bismuth ferrite (R3m) by MACE-MPA-0 (machine-learned potential) (remark: not the ground state) -> cell volume per atom 13.7 Å^3/atom; vs measured: BiFeO3 (R3c): volume 12.40 Å³/atom (10 K, diffraction)
Ga2NSb (P3m1) by r²SCAN -> cell volume per atom 18.9 Å^3/atom